compound, symmetry, system, functional, remark, result, experimental value
CaHN, #62, -, evGW0@r²SCAN, -, computed smallest direct gap 4.261 eV, -
BaLa, P-6m2, -, LDA, -, volume 40.2 Å³/atom, -
InIr2Y2, #71, -, GGA-PBEsol, -, lowest optical phonon at the zone centre (negative if imaginary) 83.63 cm⁻¹; electron-phonon coupling constant λ 0.579; electrons' mean free path at 300 K 3.952 nm, -
Sn3Si7, I-4m2, on the lattice of Ge3Si7, HSE, -, density of states within about 0.2 eV of the Fermi level 0.116 states/eV per atom, -
Bi2O6SnZn, #146, -, LDA+U, -, hole mass (harmonic mean over directions) 1.946 m_e, -
Pb3Sn2Te6Zn, #12, -, AM05, doubtful: it includes the strain energy of another functional's geometry, formation energy -0.28 eV/atom, -
Ge3Se8Te, #166, -, rVV10, -, volume 25.0 Å³/atom, -
VW, #38, -, GGA-PBEsol, -, phonon-limited resistivity at 300 K 9.8 μΩ cm, -
La2O4SeTeY2, #38, ε_biax = -2% in the (001) plane, GAM, -, mean electronic relative permittivity 7.012; long-wavelength refractive index (mean over directions) 2.648, -
Ba2Br2CN2, #12, ε_biax = -1.5% in the (001) plane, r²SCAN, -, "energy relative to the unstrained cell 1.686 meV/atom; mean in-plane stress, positive in tension -0.678 GPa", -
Mn6Bi3Se2S, C2/m, -, GGA-PBEsol, not the ground state, net magnetic moment 1.76 μB/atom, -
KNbO3, #148, -, MACE-MPA-0 (machine-learned potential), -, volume 15.9 Å³/atom, KNbO3 (P4mm): volume 12.98 Å³/atom (diffraction)
AlInPBi, Pmm2, -, LDA (VWN), -, density of states within about 0.2 eV of the Fermi level 0.054 states/eV per atom, -
Nb3Ta4V, #123, -, HSE, -, computed band gap 0.00 eV, -
NaBa2AgBr6, R3, -, rev-vdW-DF2, -, computed band gap 2.88 eV, -
HgTe, #136, ε_biax = +0.5% in the (001) plane, LDA, -, volume 35.7 Å³/atom, unstrained HgTe (F-43m): volume 33.50 Å³/atom (diffraction)